{"compound": "W2GeSi3", "space_group": "C2, No. 5", "method": "r2SCAN", "D(E) averaged from about 0.2 eV below to about 0.2 eV above E_F [states/eV per atom]": 0.308, "polarization-averaged intraband plasma energy [eV]": 2.922, "direction-averaged ρλ [10⁻¹⁶ Ω m²]": 25.48}
{"compound": "MgCd4Te2Se3", "space_group": "P1, No. 1", "system": "on the lattice of MgZn4Te2Se3", "method": "AM05", "computed smallest direct gap [eV]": 1.281}
{"compound": "Li2N3Br", "space_group": "P4/mbm, No. 127", "method": "PET-OMat-S (machine-learned potential)", "volume per atom [Å^3/atom]": 15}
{"compound": "CdY2ScN", "space_group": "P4/mmm, No. 123", "system": "on the lattice of MgY2ScN", "method": "sX-LDA", "computed VBM–CBM gap [eV]": 0.0}
{"compound": "ZrRhAs", "space_group": "F-43m", "method": "PET-OMat-S (machine-learned potential)", "bulk modulus K [GPa]": 143}
{"compound": "Ti3NiPd2Ge3", "space_group": "Amm2, No. 38", "system": "+4.5% uniaxial strain along [100]", "method": "LDA", "volume per atom [Å^3/atom]": 15}
{"compound": "AlBAs2", "space_group": "P-4m2, No. 115", "system": "-0.75% biaxial strain in the (001) plane", "method": "r2SCAN", "minimum optical phonon frequency ω_min at the Γ point (imaginary modes negative) [1/cm]": 83.52}
{"compound": "SrMg2N2", "space_group": "P-3m1, No. 164", "method": "PET-OMAD-S (machine-learned potential)", "volume per atom [Å^3/atom]": 14}
{"compound": "Mo2N", "space_group": "R-3m, No. 166", "method": "SOGGA", "in-plane ρλ product [10⁻¹⁶ Ω m²]": 8.612, "ρ × λ parallel to the c axis [10⁻¹⁶ Ω m²]": 12.23}
{"compound": "TiVMoRu", "space_group": "F-43m, No. 216", "method": "MACE-MPA-0 (machine-learned potential)", "longitudinal wave speed c_L in a polycrystal [km s⁻¹]": 6.492, "v_t (polycrystal) [km s⁻¹]": 3.291, "Debye characteristic temperature from elastic data [K]": 450.3}
{"compound": "cubic perovskite SrFeO3", "space_group": "Pm-3m", "system": "+3% biaxial strain in the (110) plane, other dimensions held", "method": "rVV10", "net spin moment [μB/atom]": 0.7, "expt.": "unstrained SrFeO3 (Pm-3m): saturation moment per atom 0.7 μB (in a saturating field, 4 K, pulsed-field magnetization along [111])"}
{"compound": "In2Ga2AlAs3P2", "space_group": "Cm", "method": "PBEsol", "Vickers hardness H_V from an empirical formula [GPa]": 5.631, "longitudinal wave speed c_L in a polycrystal [km s⁻¹]": 4.973, "v_t (polycrystal) [km s⁻¹]": 2.790, "Debye characteristic temperature from elastic data [K]": 322.0}
{"compound": "CaCdSi2N4", "space_group": "I-4, No. 82", "method": "HSE06", "computed VBM–CBM gap [eV]": 3.4}
{"compound": "RuTi2", "space_group": "I4/mmm, No. 139", "method": "r²SCAN-L", "volume per atom [Å^3/atom]": 15}
{"compound": "CsCdP", "space_group": "P4/nmm", "method": "mBJ", "remark": "doubtful", "reciprocal of the direction-averaged inverse hole effective mass [m₀]": 0.691}
{"compound": "MoV2", "space_group": "Fd-3m, No. 227", "method": "PET-OMAD-S (machine-learned potential)", "formation energy per atom [eV/atom]": 0.0}
{"compound": "Rb2Ag2ThO4", "space_group": "C2/m, No. 12", "method": "PBEsol", "low-frequency dielectric constant": 11}
{"compound": "Cr2ZnB", "space_group": "P63/mmc", "method": "r2SCAN", "D(E) averaged from about 0.2 eV below to about 0.2 eV above E_F [states/eV per atom]": 0.931}
{"compound": "Ir2Al3", "space_group": "P-3m1, No. 164", "method": "MACE-MPA-0 (machine-learned potential)", "volume per atom [Å^3/atom]": 16}
{"compound": "Sr3Al2S6", "space_group": "I4/mmm, No. 139", "method": "GW (G0W0 from r²SCAN)", "computed smallest direct gap [eV]": 2.360}
{"compound": "LaTi2Ga2", "space_group": "I4/mmm, No. 139", "system": "on the lattice of LaSc2Ga2", "method": "HSE06", "net spin moment [μB/atom]": 0.6}
{"compound": "BeCdSeTe", "space_group": "Cc, No. 9", "method": "PBEsol", "formation energy per atom [eV/atom]": -0.5}
{"compound": "CuIn3P2S2", "space_group": "P-4m2, No. 115", "method": "TM", "remark": "doubtful: the gap is so narrow that the bands may be crossed or inverted", "computed VBM–CBM gap [eV]": 0.1}
{"compound": "Ca2BiSbO6", "space_group": "R-3, No. 148", "system": "at 2 GPa", "method": "r2SCAN", "low-frequency dielectric constant": 22}